DFT results

| Formula | Symmetry | System | Method | Remark | Volume [Å³/atom] | measured |
|---|---|---|---|---|---|---|
| ordered Cd0.5Mg2.5Sb2 | P-42m, #111 | - | SevenNet-0 (machine-learned potential) | - | 30 | - |
| Na2TaNbO6 | P4/mmm, #123 | under uniaxial strain of +1.2% in the [110] direction | PET-OMat-S (machine-learned potential) | - | 13 | - |
| BaSrTi2Se6 | P4/mmm, #123 | - | SevenNet-l3i5 (machine-learned potential) | - | 26 | - |
| NdFeCo4Si3 | Cmcm, #63 | - | DFT (PBE) | - | 14 | - |
| PtIrSi | F-43m, #216 | - | PET-OMat-S (machine-learned potential) | - | 15 | - |
| LiLaBi2 | P4/nmm | -1.5% uniaxial strain along [110] | PET-OMat-S (machine-learned potential) | - | 29 | - |
| Mn3TeO6 | R-3, #148 | - | CHGNet 0.3.0 (machine-learned potential) | not the ground state | 13 | volume 12.11 Å³/atom (293 K, diffraction) |
| Sb2PI | P3m1 | at 4.5 GPa | r²SCAN+D3(BJ) | - | 26 | - |
| Li2InN | Cmcm, #63 | - | DFT-LDA | doubtful: it relaxed to a cell whose proportions differ from the given one's by over 8% | 13 | - |
| YbH2 | Pnma | -2% uniaxial strain along [100] | MACE-MPA-0 (machine-learned potential) | - | 11 | unstrained YbH2 (Pnma): volume 11.78 Å³/atom (diffraction) |
| half-Heusler MnPtSb | - | - | r2SCAN meta-GGA | - | 20 | volume 19.81 Å³/atom (diffraction) |
| SnSi4C3Ge2 | R3m, #160 | 3 GPa | PET-OMat-S (machine-learned potential) | - | 15 | - |
| In4Al2As3Sb3 | Cm, #8 | - | r2SCAN meta-GGA | - | 30 | - |
| ordered In2S1.5Se1.5 | P2/m, #10 | ε_biax = -3% in the (001) plane | r²SCAN+D3(BJ) | - | 23 | - |
| IrWO5 | Amm2 | - | r2SCAN meta-GGA | - | 13 | - |
| Ca2ZnP2 | I4/mmm, #139 | - | PET-OMAD-S (machine-learned potential) | - | 25 | - |
| NbGa3 | I4/mmm, #139 | 15 GPa | r2SCAN meta-GGA | - | 14 | NbGa3 (I4/mmm) at ambient pressure: volume 15.65 Å³/atom (293 K, diffraction) |
| Al2TaNbO8 | Cm | -1.5% biaxial strain in the (001) plane | WC | - | 12 | - |
| ZnS | P63/mmc, #194 | - | DFT (PBEsol) | - | 23 | ZnS (4-layer polytype, P63mc): volume 19.81 Å³/atom (diffraction) |
| AlSb | I-4m2 | - | r²SCAN+D3(BJ) | - | 23 | AlSb (F-43m): volume 28.86 Å³/atom (diffraction) |
| Co2Ni2GeSi3 | Pm, #6 | ε_biax = -1.5% in the (001) plane | SevenNet-0 (machine-learned potential) | - | 12 | - |
| MoFe2B4 | Immm, #71 | - | DFT (PBEsol) | - | 8 | volume 8.47 Å³/atom (diffraction) |
| ordered Ge0.5Si0.5O2 | P1, #1 | P1 site ordering, fraction of unlike pairs = 25% | SevenNet-l3i5 (machine-learned potential) | doubtful: the cells may differ in a second way, such as a distortion that only some of them made, so their differences needn't come from the stated change | 16 | - |
| Sr2RuTaO6 | P4/mmm | - | SevenNet-l3i5 (machine-learned potential) | - | 13 | - |
| BaPbSn2O6 | P4/mmm, #123 | - | DFT (PBEsol) | - | 14 | - |
| KPbBr3 | Pm-3m, #221 | 2 GPa | r2SCAN meta-GGA | - | 38 | - |
| h-ScN | - | - | DFT (PBE) | - | 14 | ScN (Fm-3m): volume 11.39 Å³/atom (diffraction) |
| NbBr4 | C2/m, #12 | ε_biax = +3% in the (100) plane | rev-vdW-DF2 | - | 30 | unstrained NbBr4 (C2/m): volume 28.93 Å³/atom (298 K, diffraction) |
| ordered In0.5Al0.5Sb | P3m1, #156 | - | BLYP | - | 35 | - |
| CsLiZnF4 | P4/mmm, #123 | - | DFT (PBE) | - | 17 | - |
| TiO2 | P3121, #152 | - | rigid-ion Morse (force field) | - | 19 | TiO2 (P42/mnm): volume 10.41 Å³/atom (diffraction) |
| cubic perovskite SrFeO3 | Pm-3m | - | r2SCAN meta-GGA | - | 11 | - |